DFT results

* MoReS4, two-dimensional (2D) nanosheet, biaxial in-plane strain ε = +0.8%: DFT (PBEsol) electronic DOS in a window of about ±0.2 eV centered on the Fermi energy 0.579 states/eV per atom, strain energy 1.480 meV atom⁻¹, average in-plane stress (tensile positive) 0.927 N/m
* Mn2Cu3 in I4/mmm, -0.5% strain applied along the [100] axis: DFT (PBEsol) volume per atom 12.3 Å³/atom
* ordered Hf0.25Ti0.75Si in Pmmm: DFT (PBEsol) distance from silicon to the furthest atom in its first coordination sphere 2.903 Å
* Nb3N5 in Cmcm, +2.4% strain applied along the [100] axis: DFT (PBE) length of lattice vector a 3.980 Å, unit-cell parameter b 10.22 Å, unit cell dimension c 10.27 Å, ρ_calc 5.547 g/cm³, mean nearest-neighbor separation 2.003 Å, minimum first-shell distance around N 1.933 Å
* SnSi4 in Cm, -0.5% biaxial strain in the (010) plane: GFN1-xTB (tight binding) volume per atom 23.4 Å³/atom
* Ruddlesden–Popper Sr4Ti3O10, -0.8% strain applied along the [100] axis: PET-OMat-S (machine-learned potential) strain energy 0.643 meV atom⁻¹, longitudinal stress in uniaxial tension (+) or compression (−) -1.969 GPa
* SnPtS2Se2, two-dimensional (2D) nanosheet: r2SCAN meta-GGA length of lattice vector a 3.690 Å, unit-cell parameter b 6.369 Å, mean nearest-neighbor separation 2.475 Å, separation of the outermost nuclei along the surface normal 2.901 Å, minimum first-shell distance around Se 2.500 Å, distance from selenium to the furthest atom in its first coordination sphere 2.689 Å
* BaTiAg2Sb4 in P4mm: PET-OMAD-S (machine-learned potential) C44 17.63 GPa
* delta-WN in P-6m2, -0.8% strain applied along the [1-100] axis: DFT-LDA (remark: without LO-TO splitting) highest phonon wavenumber at q = 0 (without LO–TO splitting) 509 cm⁻¹
* Ti2TaNbRu4 in P4/mmm: PET-OMat-S (machine-learned potential) lowest optical-branch frequency at the BZ center (negative for an imaginary mode) 116.2 cm⁻¹
* rock salt CaSe in Fm-3m: DFT-LDA theoretical bandgap 1.83 eV [experiment: band gap 3.85 eV]
* HfRuN2 in P-6m2: optB88-vdW electronic DOS in a window of about ±0.2 eV centered on the Fermi energy 0.700 states/eV per atom, Fermi velocity averaged over the Fermi surface 2.720 10⁵ m/s
* ordered In0.5Sc0.5N in P3m1, [1-100] axis strained by +2%, remaining dimensions unchanged: DFT (PBEsol) (remark: doubtful) hole effective mass mh* harmonically averaged over directions 0.574 mₑ
* ordered Mg0.5Zn0.5F2 in P-42_1m: SevenNet-0+D3(BJ) (machine-learned potential) C44 38.89 GPa
* TiHfSi in P6_3/mmc, (0001) plane strained biaxially by +2.4%, remaining dimensions unchanged: r2SCAN meta-GGA (remark: doubtful) electronic DOS in a window of about ±0.2 eV centered on the Fermi energy 0.317 states/eV per atom
* CO2 in C2/c: DFT (PBEsol) ⟨dNN⟩ (C site, 4-fold coordination) 1.388 Å